Simulation summary

Y2Ga2AlN5 (R-3m, #166) | MACE-MPA-0+D3(BJ) (machine-learned potential) | volume per atom 11.1 A^3/atom
Y2InGaO6 (P-6m2) | DFT-PBEsol | volume per atom 13.2 A^3/atom
Ba2BiNbO6 (P4/mmm) | SevenNet-l3i5 (machine-learned potential) | volume per atom 16.4 A^3/atom
MnAu2 (I4/mmm, #139) | DFT-PBEsol | volume per atom 16.0 A^3/atom
InTe (P6_3/mmc, #194), (0001) plane strained biaxially by -3.6% | PBE+D3 | volume per atom 35.4 A^3/atom; vs measured: unstrained InTe (Fm-3m): volume 29.22 Å³/atom (diffraction)
cubic perovskite BaTiO3 | DFT-PBE | volume per atom 13.1 A^3/atom; vs measured: volume 12.86 Å³/atom (diffraction)
VWO5 (I4mm) | DFT (LDA) | volume per atom 15.9 A^3/atom
Cu2BiS3 (P2_1/c, #14), uniaxial strain ε = +1.5% along [100] | PET-OMat-S (machine-learned potential) | volume per atom 22.2 A^3/atom
NbSi4C3Ge2 (P3m1, #156) | GFN1-xTB (tight binding) | volume per atom 14.5 A^3/atom
InGaNAs (P3m1, #156) | TPSS | volume per atom 18.9 A^3/atom
Zn2Al3 (C2/m, #12), (100) plane strained biaxially by +2% | DFT-PBEsol | volume per atom 15.8 A^3/atom
NbW2Mo2 (Cm, #8), (001) plane strained biaxially by +1.2% | DFT-PBE | volume per atom 16.5 A^3/atom